WC predicts that TiMnPd6 [P4/mmm] has a density of states within about 0.2 eV of the Fermi energy of 0.789 states/eV per atom, a spin polarization near the Fermi level of 13.79 % and a maximum site-projected spin moment of 3.814 μ_B.

r²SCAN gives FeCu₂Ga [P4/mmm] (constrained to the FeNi₂Ga lattice) a density of states within about 0.2 eV of the Fermi energy of 0.537 states/eV per atom, a mean Fermi velocity ⟨vF⟩ of 4.670 10⁵ m/s, a spin polarization near the Fermi level of -38.20 % and a maximum site-projected spin moment of 2.622 μ_B.

r²SCAN gives Cu₂HgSnS₂Se₂ [P1] a maximum distance from Sn to its first-shell neighbors of 2.588 angstrom.

LDA gives Ru₂FeAl [Fm3̄m] (moments aligned ↑↑↓↓) a magnetic moment of 0.00 μB per atom.

MACE-MPA-0 (machine-learned potential) predicts that RuAl₃ [P6₃/mmc] (-2% (112̄0) biaxial strain) has a mean atomic volume of 14.9 Å3/atom.

r²SCAN+D3(BJ) gives C₈H₄N₂S₂ [P2₁/c] (4.5 GPa) a directionally averaged hole effective mass (harmonic mean) of 1.722 m0.

r²SCAN gives Ti₅VC₆ [C2/m] a ΔEf of -0.98 eV per atom.

WC gives wurtzite InSb [P63mc] (remark: without LO-TO splitting) a highest Γ-point phonon frequency of 175 cm⁻¹. Measurements on InSb (zincblende, F-43m) find a highest zone-centre phonon of 179.6 cm⁻¹ (300 K, polarized micro-Raman).

HSE06+D3(BJ) predicts that C2H4Bi4 [Cc] has a calculated min. direct gap of 1.014 eV and a directionally averaged hole effective mass (harmonic mean) of 0.957 m0.

PBEsol predicts that Na₂SnH₅F [I4mm] has a mean atomic volume of 12.3 Å3/atom.

rev-vdW-DF2 predicts that Cd2SnS3 [C2/m] (C2/m order) (remark: doubtful: the gap is so narrow that the bands may be crossed or inverted) has a calculated electronic band gap of 0.03 eV.

HSE06 gives Sc₂Ti₂BiSb [I4mm] a calculated electronic band gap of 0.00 eV.

WC predicts that Co₂Ni₃ [I4/mmm] (remark: doubtful: it includes the strain energy of another functional's geometry) has a ΔEf of -0.01 eV per atom.

r²SCAN gives CaZnBiSb [I4/mmm] (+1% (100) biaxial strain) a lattice constant c of 22.22 angstrom, a density of 6.631 g/cm^3, a mean nearest-neighbour distance of 3.013 angstrom, a shortest Sb–neighbor distance in the first coordination shell of 2.770 angstrom, a maximum distance from Sb to its first-shell neighbors of 2.796 angstrom and an out-of-plane strain normal to (100) of -0.640 %.

r²SCAN gives ReCo3 [P63/mmc] a spin polarization near the Fermi level of 43.67 % and a maximum site-projected spin moment of 0.921 μ_B.

PET-OMat-S (machine-learned potential) gives Ba₆MgAg [I4/mmm] (remark: without LO-TO splitting) a highest Γ-point phonon frequency of 154 cm⁻¹.